vacancy-ordered double perovskite Cs2SnCl6 [Fm-3m], +1% biaxial strain in the (001) plane by GW (G0W0 from PBE) -> calculated smallest valence-to-conduction band gap at the same k-point 5.247 eV [measured: unstrained Cs2SnCl6 (Fm-3m): optical gap = 4.89 eV (powder, diffuse reflectance)]